DFT results

Crystal & Symmetry & System & Functional & Result & lab value \\
\hline
ZrHf₃C₄ & Pm3̄m, cubic & neutral C monovacancy, under carbon-rich conditions & PBEsol & E_form 1.07 eV & - \\
CuYTe₂ & P2/m, monoclinic & - & the study of doping limits (r2SCAN+rVV10, against HSE06's band edges) & E_C − E_F at the n-type doping limit 0.44 eV; p-type Fermi-level pinning energy above the valence-band maximum -0.34 eV & - \\
Sn₄Se₃S & Pmn2₁, orthorhombic & - & HSE06 & computed bandgap energy 1.04 eV & Sn4Se3S (alloy, Pnma): band gap 0.99 eV (77 K) \\
CaMg2As2 & P-3m1 & - & G0W0@r2SCAN (with r2SCAN's spin-orbit coupling added) & computed minimum direct band gap (G0W0+SOC) 2.84 eV; computed difference between the direct and fundamental band gaps (G0W0+SOC) 0.41 eV & - \\